Simulation summary

According to DFT-r2SCAN, MgZn₄Se₃Te₂ in Cm (-1% (001) biaxial strain) (remark: without LO-TO splitting) has a highest Γ-point phonon frequency of 298 1/cm. At the DFT-r2SCAN level, K₂ScSbTe₃S in Pm (+2.4% uniaxial deformation along [001], cell otherwise fixed) (remark: without LO-TO splitting) shows a highest Γ-point phonon frequency of 248 1/cm. At the DFT-PBEsol level, HfZr₄Ag in P4/mmm (remark: without LO-TO splitting) shows a highest Γ-point phonon frequency of 185 1/cm. At the DFT-PBEsol level, Sr₅CaO₆ in C2/m (remark: without LO-TO splitting) shows a highest Γ-point phonon frequency of 434 1/cm. According to GAM, MgZnGa in F-43m (remark: without LO-TO splitting) has a highest Γ-point phonon frequency of 221 1/cm. According to DFT-r2SCAN, Sn₂Ge₃C in P3m1 (+1.2% (10-10) biaxial strain) (remark: without LO-TO splitting) has a highest Γ-point phonon frequency of 582 1/cm. At the DFT-PBEsol level, ω-tantalum in P6/mmm (remark: without LO-TO splitting) shows a highest Γ-point phonon frequency of 152 1/cm. At the DFT-HSE06 level, Sc₃TiIn₄ in I4/mmm (remark: without LO-TO splitting) shows a highest Γ-point phonon frequency of 248 1/cm. At the DFT-HSE06 level, CaNiC in P4₂/mmc (remark: without LO-TO splitting) shows a highest Γ-point phonon frequency of 821 1/cm. At the DFT-r2SCAN level, SnB₂TiS₆ in R-3 (-0.5% (0001) biaxial strain) (remark: without LO-TO splitting) shows a highest Γ-point phonon frequency of 817 1/cm. At the DFT-PBEsol level, IrAsTe in Pmn21 (remark: without LO-TO splitting) shows a highest Γ-point phonon frequency of 271 1/cm. According to r2SCAN+D3(BJ), C2HgN2S2 in C2/m (remark: without LO-TO splitting) has a highest Γ-point phonon frequency of 2143 1/cm. In the lab, it shows a highest zone-centre phonon of 2112 cm⁻¹ (Raman spectroscopy). According to r2SCAN+D3(BJ), pyrophyllite dehydroxylate (Al₂Si₄O₁₁) (uniaxial strain ∥ [010]: +1.5%) (remark: without LO-TO splitting) has a highest Γ-point phonon frequency of 1131 1/cm. According to DFT-r2SCAN, Ga₂Al₃N₅ in Imm2 (pressure: 15 GPa) (remark: without LO-TO splitting) has a highest Γ-point phonon frequency of 847 1/cm. According to DFT (LDA), Sc₂SbTe in R3m (remark: without LO-TO splitting) has a highest Γ-point phonon frequency of 237 1/cm. At the DFT-PBEsol level, potassium azide in R-3m (remark: without LO-TO splitting) shows a highest Γ-point phonon frequency of 2205 1/cm. In the lab, KN3 (I4/mcm) shows a highest zone-centre phonon of 2002 cm⁻¹ (infrared).